Task: estimate the r2SCAN result for CN7Nb8 (space group C2/m).
Answer: V/N 10.7 Å³/atom

Task: estimate the PET-OMat-S+D3(BJ) (machine-learned potential) result for W2Se3S (space group Cm) (-3% biaxial strain in the (100) plane).
Answer: V/N 18.6 Å³/atom

Q: What does r2SCAN+D3(BJ) give for TeZn ((110) in-plane biaxial strain of -2%)?
A: The V/N is 27.1 Å³/atom.
In experiments on unstrained TeZn (F-43m), the volume is 28.22 Å³/atom (diffraction).

Q: What does SevenNet-0 (machine-learned potential) give for I8InMg2Tl (space group Cmmm)?
A: The V/N is 42.0 Å³/atom.